Within PBEsol, RuRh (#12) (remark: doubtful: it includes the strain energy of another functional's geometry) is found to have a formation enthalpy of 0.1 eV per atom.

Within rigid-ion Morse (force field), cubic barium stannate (uniaxial [111] strain of +0.5%) is found to have an average volume per atom of 14 A^3/atom. In experiments on unstrained BaSnO3 (Pm-3m), the volume is 13.87 Å³/atom (diffraction).

MnCoPtPd (#47) was studied in LDA, where its density of electronic states g(E) within roughly 0.2 eV on either side of the Fermi level equals 1.400 states/eV per atom, its mean carrier speed at the Fermi energy equals 2.556 10⁵ m/s, its spin polarization near E_F equals 21.13 % and its largest single-site spin moment (m_max) equals 2.878 μB.

MgPb4Se3Te2 (#8) was studied in HSE06@PBE, where its calculated minimum direct energy gap equals 1.336 eV.

Within SCAN, ordered Ti0.5Zr0.5N (#123) is found to have a density of electronic states g(E) within roughly 0.2 eV on either side of the Fermi level of 0.412 states/eV per atom and a mean carrier speed at the Fermi energy of 7.445 10⁵ m/s.

Within r2SCAN, Mg3Zn5O8 (Pm) (+1% uniaxial strain along [001]) is found to have a first-shell O bond distance (max.) of 1.994 Å and a ⟨ε_⊥⟩ of -0.364 %.

Within LDA, InGaAlP3 (#156) is found to have a C13 of 43.51 GPa, a C33 of 161.5 GPa, a C44 of 38.53 GPa, a Poisson's ratio (Voigt–Reuss–Hill average) of 0.271, an estimated Vickers hardness (empirical correlation) of 6.671 GPa and a longitudinal wave speed c_L in a polycrystal of 5.986 km s⁻¹.

Mn2Al2PbSi (P4mm) (spins ferromagnetic) was studied in rSCAN, where its calculated bandgap equals 0.0 eV.

Within PBE, HfSi2O6 (#21) is found to have a crystallographic density D_x of 3.486 g cm⁻³, an average nearest-neighbor distance of 1.673 Å, an a of 5.239 Å and a lattice parameter c of 6.047 Å.

Within PBEsol, PtAu4 (Im-3m) (on the lattice of PtHg4) (remark: doubtful) is found to have a density of electronic states g(E) within roughly 0.2 eV on either side of the Fermi level of 0.518 states/eV per atom.

Within PBE, TiAlAs (#43) is found to have an average volume per atom of 16 A^3/atom.

Within PBEsol, TiNiSi4 (#123) (using the CoNiSi4 cell parameters) is found to have a c-axis resistivity–mean free path product of 8.810 10⁻¹⁶ Ω m².